Computed values

crystal  space group  functional  mean atomic volume [Å3/atom]  experiment
monoclinic In2O3  No. 12  PBE  14.4  In2O3 (R-3c): volume 12.61 Å³/atom (diffraction)